## t-Te
GGA-PBE results
remark: without LO-TO splitting
ω_max(Γ): 130 cm-1
observed: highest zone-centre phonon = 141 cm⁻¹ (Raman at room temperature)